Calculated properties

Formula; Space group; System; Method; Result; lab value
FeSi22O44(PO4); P1; -; r²SCAN, with HSE06's ε∞; static permittivity 5; -
TaHg2Ga; P4/mmm; (101) surface plane; DFT (r2SCAN); surface energy 0.5 J/m2; -
Rb2GeCl4; P21212; (001) surface plane; r²SCAN+rVV10; surface energy 0.2 J/m2; -
CrBO3; Pnma; -; r²SCAN+U, quasi-harmonic to first order; "mean linear thermal expansion at 300 K by r2SCAN+U 4.5 10⁻⁶/K; mean linear thermal expansion from 300 to 1000 K by r2SCAN+U 6.1 10⁻⁶/K; mean Grüneisen parameter at 300 K by r2SCAN+U 0.95; thermal pressure coefficient at 300 K by r2SCAN+U 2.61 MPa/K"; CrBO3 (R-3c): linear thermal expansion coefficient 6 10⁻⁶/K (powder, 295 to 903 K, high-temperature X-ray diffraction)
WRu2Ir; Pmm2; -; DFT (r2SCAN); bulk modulus 348 GPa; -
KLa2Te3; Immm; (011) surface plane; r²SCAN+rVV10; work function 1.9 eV; -
KCu2TaS4; Ama2; -; DFT (r2SCAN); calculated band gap 2.2 eV; -
LaPdIn; P-62m; (11-20) surface plane; DFT (r2SCAN); surface energy 1.1 J/m2; -